Calculated properties

* tetragonal K2SnTe5 [#140]: r2SCAN+rVV10 cell volume per atom 34.4 Å³ per atom
* orthorhombic BaAc2O4 [#63]: DFT-r2SCAN cell volume per atom 20.0 Å³ per atom
* oxammite ((NH4)2C2O4·H2O): r2SCAN+rVV10 cell volume per atom 7.8 Å³ per atom; vs expt.: volume 8.30 Å³/atom (diffraction)
* tetragonal Zr5CuZn3 [#107]: DFT-r2SCAN cell volume per atom 18.7 Å³ per atom
* monoclinic CsCuTeS7 [#4]: r2SCAN+rVV10 cell volume per atom 28.3 Å³ per atom
* tetragonal Pd4Se [#114]: DFT-HSE06 cell volume per atom 15.7 Å³ per atom
* tetragonal K2CuSbSe4 [#82]: DFT-HSE06 cell volume per atom 30.6 Å³ per atom
* orthorhombic RbAlGeO4 [#33]: DFT-r2SCAN cell volume per atom 16.2 Å³ per atom